First-principles data

Crystal; Space group; System; experiment; Method; Remark; Result
triclinic BaAg₂SnSe₃Te; #1; point defect In_Sn, 1/4 substitution; -; HSE06; -; "calculated largest gap near EF 0.831 eV; calculated occupied-unoccupied gap 0.000 eV"
trigonal Cd₅ZnS₅Te; #156; point defect v_S⁰ (site 2 of 5), calculated in a cell of 36 atoms; -; HSE06; -; "calculated largest gap near EF 0.822 eV; calculated occupied-unoccupied gap 0.822 eV"
tetragonal BaLa₂MnS₅; #140; -; ordered moment = 4.21 μB (for Mn, at 7 K, by neutron diffraction, on a powder); B1WC; not the ground state; "calculated largest gap near EF 1.640 eV; calculated occupied-unoccupied gap 1.640 eV; largest local spin magnetic moment μ_spin 4.159 μB"
orthorhombic MgSeO₃; #62; point defect S_O (site 2 of 2), 1/24 substitution; -; vdW-DF; -; "calculated largest gap near EF 3.604 eV; calculated occupied-unoccupied gap 3.604 eV"
trigonal Mg₂Zn₄S₅Te; #143; -; -; HSE06; -; "calculated largest gap near EF 3.370 eV; calculated occupied-unoccupied gap 3.370 eV"
monoclinic BeSb₂; #15; -; -; HSE06; -; "calculated largest gap near EF 0.638 eV; calculated occupied-unoccupied gap 0.638 eV"
Mg2IrInO6; R3; neutral Ir interstitial, 40-atom cell; -; r²SCAN; not the ground state; "calculated largest gap near EF 1.217 eV; calculated occupied-unoccupied gap 0.081 eV"
cubic perovskite SrSiO₃; -; point defect Rh_Sr, 1/8 substitution; -; vdW-DF2; doubtful; calculated largest gap near EF 1.630 eV
tetragonal InGaWO₆; #113; point defect v_W⁰, calculated in a cell of 36 atoms; -; r²SCAN; -; "calculated largest gap near EF 0.982 eV; calculated occupied-unoccupied gap 0.982 eV"
triclinic Ba₂LaRuO₆; #2; point defect Rb_Ba, 1/6 substitution; -; HSE06; not the ground state; "calculated largest gap near EF 0.650 eV; calculated occupied-unoccupied gap 0.482 eV; total spin magnetic moment of the cell 8 μB"
HgZn5S4Se2; P3m1; -; -; HSE06; -; "calculated largest gap near EF 1.813 eV; calculated occupied-unoccupied gap 1.813 eV"
trigonal Ga₂Al₄P₃As₃; #156; point defect Mg_Al (site 4 of 4), 1/16 substitution; -; r²SCAN; -; "calculated largest gap near EF 1.545 eV; calculated occupied-unoccupied gap 0.000 eV"
chalcopyrite CuBSe₂; -; -; -; DD-r2SCANH; -; "calculated largest gap near EF 2.419 eV; calculated occupied-unoccupied gap 2.419 eV"
cubic Y2O3; Ia-3; -; band gap = 5.6 eV (cubic); HSE03; -; "calculated largest gap near EF 5.410 eV; calculated occupied-unoccupied gap 5.410 eV"
cubic ZnTa₂N₄; #227; point defect P_N, 1/32 substitution; -; BEEF-vdW; -; "calculated largest gap near EF 0.703 eV; calculated occupied-unoccupied gap 0.703 eV"
HP2-SiS₂; -; point defect Ni_Si (site 3 of 3), 1/12 substitution; -; HSE06; -; "calculated largest gap near EF 1.757 eV; calculated occupied-unoccupied gap 1.757 eV"